Y5Ge4 (Pnma): calculated and measured properties

Volume
- calculated, revTPSS: 23.67 Å³/atom
- calculated, DFT (PBEsol): 23.33 Å³/atom
- measured: 24.04 Å³/atom (298 K, diffraction)